First-principles data

When GeSiO$_4$ in C2 is calculated with PET-OMat-S (machine-learned potential), the volume is 16.3 Å³/atom.
We ran GGA-PBEsol on PdCo$_2$ in P$\bar{3}$m1 and found that its density of states within about 0.2 eV of the Fermi level is 0.844 states/eV per atom, its mean Fermi velocity is 3.834 10⁵ m/s, its spin polarisation near the Fermi level is -59.98 % and its largest spin moment on one atom is 1.751 μB.
We ran GGA-PBEsol on Ni$_4$GeSi$_3$ in R3 (+2.4% biaxial strain in the (0001) plane, other dimensions held) and found that its computed band gap is 0.00 eV.
When cubic Li3Bi in Fm-3m (+1.2% biaxial strain in the (001) plane) is calculated with GGA-PBEsol (remark: without LO-TO splitting), the top optical phonon is 323 cm-1.
When KTiPI in R3m is calculated with GGA-PBEsol, the density of states within about 0.2 eV of the Fermi level is 0.562 states/eV per atom, the mean Fermi velocity is 1.101 10⁵ m/s, the spin polarisation near the Fermi level is 92.38 % and the largest spin moment on one atom is 0.775 μB.
We ran PBE0@PBE on InP in R$\bar{3}$m and found that its computed smallest direct gap is 1.713 eV. Experimentally, InP (cubic, F-43m) has a band gap of 1.34 eV (293 K).
When FeOCl in P2/c (-1.5% uniaxial strain along [100], other dimensions held) is calculated with HSE03, the largest spin moment on one atom is 3.873 μB.
When GaAlAsSb in R3m (-2% biaxial strain in the (10-10) plane) is calculated with GGA-PBE, the energy relative to the unstrained cell is 8.076 meV/atom and the mean in-plane stress, positive in tension is -2.481 GPa.
When CdCl$_2$ in Pbcn is calculated with PBEsol+D3(BJ) (remark: doubtful: it includes the strain energy of another functional's geometry), the energy relative to the Pnnm structure is -1.43 meV/atom.
We ran GGA-PBEsol on Na$_2$Ti$_2$Sb$_2$O in I4/mmm (+2.4% biaxial strain in the (001) plane) and found that its net moment is 0.07 μB/atom.
When CaCo4O8 in R-3m (-1% uniaxial strain along [0001]) is calculated with GGA-PBE (remark: doubtful), the density of states within about 0.4 eV of the Fermi level is 0.553 states/eV per atom.
When Rb$_2$TaNbO$_6$ in Pmm2 (at 20 GPa) is calculated with GW (G₀W₀@PBE), the computed band gap is 2.91 eV.
When body-centered cubic Ag is calculated with revPBE, the volume is 18.7 Å³/atom. Experimentally, Ag (Fm-3m) has a volume of 17.06 Å³/atom (diffraction).
When Cu3MnRhO5 in P2/m is calculated with PBE+U, the volume is 11.8 Å³/atom.
When ScAl in Fd$\bar{3}$m is calculated with WC, the density of states within about 0.2 eV of the Fermi level is 1.260 states/eV per atom and the mean Fermi velocity is 2.867 10⁵ m/s.
When SnGe in P6$_3$mc is calculated with GFN1-xTB (tight binding), the volume is 28.3 Å³/atom.